Calculated properties

## body-centered tetragonal In, +1.5% biaxial strain parallel to (001)
r2SCAN meta-GGA results
DOS within ~0.2 eV of EF: 0.443 states/eV per atom
mean carrier speed at the Fermi energy: 15.57 10⁵ m/s
direction-averaged Drude plasma frequency: 10.80 eV
free-carrier plasma energy in the ab plane: 11.00 eV
Drude plasma energy ħω_p along the c axis: 10.38 eV
ρ0λ averaged over transport directions: 7.048 10⁻¹⁶ Ω m²
experimental value: unstrained In (I4/mmm): plasma energy 10.9 eV (unrestricted Drude plus two-Lorentz fit)

## tetragonal ZrPd2 (I4/mmm)
rSCAN results
DOS within ~0.2 eV of EF: 0.571 states/eV per atom
mean carrier speed at the Fermi energy: 4.224 10⁵ m/s

## hexagonal HfTaCu2 (P-6m2)
WC results
DOS within ~0.2 eV of EF: 0.815 states/eV per atom
mean carrier speed at the Fermi energy: 2.948 10⁵ m/s

## 9R Li, [11-20]–[0001] shear strain: +2.25%
DFT-LDA results
DOS within ~0.2 eV of EF: 0.488 states/eV per atom
mean carrier speed at the Fermi energy: 7.610 10⁵ m/s
direction-averaged Drude plasma frequency: 6.626 eV
ρ0λ averaged over transport directions: 9.216 10⁻¹⁶ Ω m²
E_strained − E_unstrained: 0.221 meV per atom
shear stress τ: 0.151 GPa
experimental value: unstrained Li (Im-3m): plasma energy 6.4 eV (Drude fit to optical data)